When Be4Se3S (space group P63mc) is calculated with HSE06 hybrid DFT, the calculated lowest direct bandgap is 3.90 eV, the ρ_calc is 3.88 g/cc and the energy relative to the most stable decomposition products is 13 meV per atom.
When SbO(SO4)F (space group P21/c) is calculated with HSE06 hybrid DFT, the calculated lowest direct bandgap is 4.84 eV.
We ran HSE06 hybrid DFT on Na2ZnSiO4 (space group Pc) and found that its calculated lowest direct bandgap is 5.31 eV.
We ran HSE06 hybrid DFT on FeAl2Te4 (space group I-4) and found that its calculated lowest direct bandgap is 2.24 eV and its calculated fundamental gap including spin–orbit effects is 2.12 eV.
When Cd4PoSe3 (space group I-42m) is calculated with HSE06 hybrid DFT, the calculated lowest direct bandgap is 1.02 eV and the calculated fundamental gap including spin–orbit effects is 0.61 eV.
We ran HSE06 hybrid DFT on baddeleyite-type HfO2 and found that its calculated lowest direct bandgap is 5.77 eV. As measured, it has a smallest direct gap of 5.61 eV (monoclinic, powder, 300 K, diffuse reflectance).
We ran HSE06 hybrid DFT on CeZnAsN (space group P4/nmm) and found that its calculated lowest direct bandgap is 0.77 eV.
We ran HSE06 hybrid DFT on Ba5Ru8O24(O2)2 (space group C2/m) and found that its calculated lowest direct bandgap is 2.02 eV.
When Ba4As2Te (space group Cc) is calculated with HSE06 hybrid DFT, the calculated lowest direct bandgap is 1.77 eV and the calculated fundamental gap including spin–orbit effects is 1.66 eV.
When Ba2AcZr3AsO8 (space group P4/nmm) is calculated with r2SCAN meta-GGA, the calculated lowest direct bandgap is 1.53 eV.
When NaSiSe2 (space group P2/m) is calculated with HSE06 hybrid DFT, the calculated lowest direct bandgap is 1.83 eV and the calculated fundamental gap including spin–orbit effects is 1.81 eV.
When BaC2S2O6F6 (space group C2/c) is calculated with HSE06 hybrid DFT, the calculated lowest direct bandgap is 8.53 eV.